Task: estimate the HSE result for trigonal SbI₃ (geometry: r2SCAN-rVV10).
Answer: calculated E_g^dir 2.61 eV
In the lab, SbI3 (R-3) shows a band gap of 2.3 eV.

Task: estimate the r²SCAN0 result for α-Mn₃O₄ (after r2SCAN+U structural relaxation).
Answer: calculated E_g^dir 3.85 eV

Task: estimate the B3LYP result for Ag₂GeS₃ (Cmc2₁).
Answer: calculated E_g^dir 1.94 eV
When Ag2GeS3 (Cmc21) is measured, the smallest direct gap is 2.13 eV (powder, UV-vis diffuse reflectance).

Task: estimate the G₀W₀@r²SCAN result for perovskite PrScO₃ (r²SCAN-relaxed geometry) (remark: 4f levels left out).
Answer: calculated E_g^dir 6.83 eV
As measured, it has a band gap of 4.74 eV.

Q: What does r²SCAN give for Ba3MgNb2O9 (P-3m1)?
A: The calculated E_g^dir is 3.50 eV.

Q: What does B3LYP give for α-NaVO₃ (C2/c)?
A: The calculated E_g^dir is 5.23 eV.
When it is measured, the band gap is 3.1 eV (powder, 295 K, diffuse reflectance).

Q: What does vdW-DF3-opt2 give for Li₂GeO₃ (Cmc2₁)?
A: The calculated E_g^dir is 3.73 eV.
When Li2GeO3 (Cmc21) is measured, the optical gap is 6.0 eV.

Q: What does G₀W₀@HSE06 give for Bi4GeTe7 (P-3m1) (on the r2SCAN+rVV10 structure)?
A: The calculated E_g^dir is 1.02 eV.
When it is measured, the band gap is 0.17 eV (layered, alternating Bi2Te3 quintuple and GeBi2Te4 septuple layers, PbBi4Te7 type, single crystal, 23 K, ARPES).

Q: What does GGA-PBEsol give for 1T-PtS₂?
A: The calculated E_g^dir is 0.66 eV.

Q: What does r²SCAN0 give for Cs2PdSe8 (I41/acd)?
A: The calculated E_g^dir is 3.02 eV.

Task: estimate the LAK result for Rb₄Ge(P₂S₆)₂ (C2/c).
Answer: calculated E_g^dir 2.66 eV

Q: What does rev-vdW-DF2 give for orthorhombic SrPbO3 (Pnma)?
A: The calculated E_g^dir is 0.84 eV.
In the lab, SrPbO3 (Pnma) shows a band gap of 1.76 eV (optical).

Q: What does HSE give for Na2In2GeSe6 (Cc)?
A: The calculated E_g^dir is 2.50 eV.
As measured, it has a band gap of 2.47 eV (powder, UV-vis-NIR diffuse reflectance).

Task: estimate the LAK result for Ca3WO6 (P21/c).
Answer: calculated E_g^dir 4.02 eV

Q: What does RPBE give for SmBiW₂O₉ (Pnma) (remark: 4f levels left out)?
A: The calculated E_g^dir is 3.15 eV.

Task: estimate the HISS result for villiaumite (NaF) (r²SCAN-relaxed geometry).
Answer: calculated E_g^dir 9.91 eV
Experimentally, it has a band gap of 11.5 eV (approximate value).